First-principles data

We ran r2SCAN meta-GGA on the (001) Ca₄Mn₄Sn₃Sb surface in P4mm and found that its surface energy γ is 0.47 J m-2.
When Ba₃P in P6₃/mcm is calculated with r²SCAN+rVV10, the theoretical density is 3.32 g/cm^3, the energy relative to the most stable decomposition products is 95 meV/atom, the cohesive energy (E_coh) is 3.26 eV per atom and the N(E_F) is 0.81 per eV per atom.
When the (01-12) surface of InSnS2 in R-3m is calculated with r²SCAN+rVV10, the vacuum work function is 4.89 eV.
When GaP (gallium phosphide) is calculated with Boltzmann equation in the hybrid HSE06, the coherence (tunnelling) conductivity normalised to total κ_L at 300 K (HSE06 + BTE) is 0.00 %, the ratio of largest to smallest principal lattice thermal conductivity at 300 K from the phonon Boltzmann equation at the HSE06 level is 1.00, the κ_L along the lowest-κ direction at 300 K (HSE06, BTE) is 106.38 W/(m·K), the mean frequency-normalised phonon linewidth at 300 K from HSE06 Boltzmann transport is 0.60 % and the directionally averaged HSE06 κ_L at 300 K is 106.0 W/(m·K). In experiments on it, the thermal conductivity is 0.8 W/(cm K), or 80 W/(m K) (zincblende, 300 K).
We ran r²SCAN+U on Mn₂Ti₃GeO₁₂ in C2/m and found that its maximum atomic magnetic moment μ_max is 2.61 μ_B, its J_s is 0.00 T and its FM stabilisation energy against the most favourable competing order is -4 meV per magnetic atom.
When Pd₄Au₃In in I4/mmm is calculated with r2SCAN meta-GGA, the calculated band gap E_g is 0.00 eV.
We ran r²SCAN+rVV10 on HfSnS₃ in Pnma and found that its theoretical density is 5.77 g/cm^3 and its cohesive energy (E_coh) is 5.14 eV per atom. When it is measured, the density is 5.578 g/cm³ (orthorhombic, calculated from X-ray cell).
When ordered Mg₀.₆Hg₀.₁Zn₀.₃ in P6₃mc is calculated with r2SCAN meta-GGA, the V/N is 19.7 A^3/atom.
We ran r2SCAN meta-GGA on AlBO3 in C2/c and found that its V/N is 10.6 A^3/atom. Experimentally, AlBO3 (R-3c) has a volume of 7.91 Å³/atom (diffraction).
We ran r2SCAN meta-GGA on Mg₃Rh₄Al in R3̄m and found that its shear modulus μ is 78 GPa and its Young's modulus E is 199 GPa.
When the (331) pyrochlore lanthanum hafnate surface in Fd3̄m is calculated with r2SCAN meta-GGA, the surface energy γ is 1.33 J m-2.
When In₄Ta₄O₃(CN₂)F₁₆ in P4mm (spin polarisation off) is calculated with HSE06 hybrid DFT, the ΔE_f is -2.57 eV per atom.